{"compound": "monoclinic C₂H₆Cd", "space_group": "P2₁/c, No. 14", "method": "HSE06+D3", "remark": "doubtful", "hole effective mass (harmonic mean over directions) [m₀]": 1.417}
{"compound": "cubic Sr₄SO₃", "space_group": "P-43m, No. 215", "method": "MACE-MPA-0 (machine-learned potential)", "K0 [GPa]": 46}
{"compound": "ZrAl3-type Pd₃In", "space_group": "I4/mmm, No. 139", "system": "+0.5% uniaxial strain along [001]", "method": "PBEsol", "strain energy Es [meV per atom]": 0.072, "uniaxial stress (tension positive) [GPa]": 0.342}
{"compound": "monoclinic C₂₀H₁₂I₂N₄O₄", "space_group": "Cc, No. 9", "method": "r2SCAN+D3(BJ)", "hole effective mass (harmonic mean over directions) [m₀]": 1.388}
{"compound": "tetragonal Mg₂CdTe₃", "space_group": "I4/mmm, No. 139", "method": "r2SCAN", "crystal density [g/cm³]": 5.568, "average nearest-neighbor distance [angstrom]": 2.983, "a-axis length [angstrom]": 4.240, "unit cell dimension c [angstrom]": 18.05, "avg. NN distance at the Mg site (6 neighbors) [angstrom]": 2.996}
{"compound": "hexagonal ZnS", "space_group": "P6₃mc, No. 186", "system": "at 5 GPa", "method": "GLLB-SC", "computed band gap Eg [eV]": 3.89, "measured": "ZnS (zinc blende, F-43m) at ambient pressure: band gap = 3.68 eV (direct, bulk)"}
{"compound": "orthorhombic Ba₄O₂TeSe", "space_group": "Amm2, No. 38", "method": "HSE06", "computed Eg^dir [eV]": 2.506, "median ħω of optical transitions [eV]": 6.473}
{"compound": "CClSb", "space_group": "I4mm", "system": "at 1.5 GPa", "method": "PBEsol+D3(BJ)", "elastic constant C11 [GPa]": 14.60, "elastic constant C12 [GPa]": 21.91, "elastic constant C13 [GPa]": 4.63, "elastic constant C33 [GPa]": 59.59, "elastic constant C44 [GPa]": -6.67}
{"compound": "tetragonal Hf₂Ir₃CuSi₄", "space_group": "P-4m2, No. 115", "method": "PET-OMat-S (machine-learned potential)", "elastic constant C44 [GPa]": 50.65, "polycrystalline Poisson's ratio ν (Hill average)": 0.409, "speed of sound (longitudinal, polycrystalline) [km s⁻¹]": 4.465, "speed of sound (shear waves, polycrystal) [km s⁻¹]": 1.752, "θD from the mean sound velocity [K]": 237.1}
{"compound": "tetragonal NbW₄Co₅", "space_group": "P4/mmm, No. 123", "method": "r2SCAN-L", "density of electronic states g(E) within roughly 0.2 eV on either side of the Fermi level [states/eV per atom]": 1.325}
{"compound": "K2NiF4-type Ba₂ZrO₄", "system": "+3% uniaxial strain along [001], other dimensions held", "method": "HSE06+BSE", "reflectivity R(λ = 589 nm) [%]": 13.56, "refractive index at 589 nm": 2.166}
{"compound": "rhombohedral Zn₃InAlSe₆", "space_group": "R3, No. 146", "system": "-1.5% biaxial strain in the (0001) plane", "method": "r2SCAN+D3(BJ)", "hole effective mass (harmonic mean over directions) [m₀]": 0.653}
{"compound": "tetragonal Y₂BiO₂", "space_group": "I4/mmm, No. 139", "system": "+3.6% uniaxial strain along [100]", "method": "MACE-MPA-0 (machine-learned potential)", "mean atomic volume [Å^3/atom]": 20.8}
{"compound": "Cu2MnTiS4", "space_group": "Fmm2", "method": "PBEsol", "crystal density [g/cm³]": 4.032, "average nearest-neighbor distance [angstrom]": 2.277, "a-axis length [angstrom]": 7.506, "lattice parameter b [angstrom]": 7.511, "unit cell dimension c [angstrom]": 10.46, "avg. NN distance at the Ti site (4 neighbors) [angstrom]": 2.287}
{"compound": "tetragonal Mn₄FePtPd₄", "space_group": "P4mm, No. 99", "method": "PBEsol", "remark": "not the ground state", "enthalpy of formation [eV/atom]": -0.05}
{"compound": "tetragonal Zn₅SeTe₄", "space_group": "I-4, No. 82", "method": "r2SCAN", "average electron effective mass [m₀]": 0.11}
{"compound": "tetragonal TiCo₂Sn", "space_group": "P4/mmm, No. 123", "system": "-1% biaxial strain in the (001) plane", "method": "HSE06", "remark": "doubtful", "computed band gap Eg [eV]": 0.00}
{"compound": "trigonal Mg₃Nb₆O₁₁", "space_group": "P-3m1, No. 164", "system": "-1.5% biaxial strain in the (0001) plane", "method": "r2SCAN", "strain energy Es [meV per atom]": 6.852, "direction-averaged in-plane stress σip (positive for tension) [GPa]": -5.973}
{"compound": "tetragonal CoB", "space_group": "I4₁/amd, No. 141", "method": "HSE06", "mean atomic volume [Å^3/atom]": 7.5, "measured": "CoB (Pnma): volume = 7.86 Å³/atom (diffraction)"}
{"compound": "orthorhombic CoIrNiAl", "space_group": "Pmmm, No. 47", "method": "PBEsol", "mean atomic volume [Å^3/atom]": 12.0}
{"compound": "orthorhombic Pt₆Pd₅Si", "space_group": "Cmmm, No. 65", "method": "r2SCAN", "crystal density [g/cm³]": 16.16, "average nearest-neighbor distance [angstrom]": 2.696, "a-axis length [angstrom]": 3.879, "lattice parameter b [angstrom]": 11.91, "unit cell dimension c [angstrom]": 7.696, "avg. NN distance at the Pd site (12 neighbors) [angstrom]": 2.768}
{"compound": "tetragonal URuAl₅", "space_group": "P4/mmm, No. 123", "method": "MACE-MPA-0 (machine-learned potential)", "remark": "not the ground state", "K0 [GPa]": 107}
{"compound": "orthorhombic Ca₃CdS₄", "space_group": "Pmmm, No. 47", "method": "LDA", "E_onset (α = 10 μm⁻¹) [eV]": 2.964, "reflectivity R(λ = 589 nm) [%]": 23.83, "refractive index at 589 nm": 2.903, "k (589 nm)": 0.108, "refractive index at 193 nm": 2.009, "k (193 nm)": 1.924}
{"compound": "monoclinic LaInCdTeSe₂", "space_group": "Pm, No. 6", "system": "on the lattice of LaInZnTeSe2", "method": "HSE06", "computed band gap Eg [eV]": 1.73}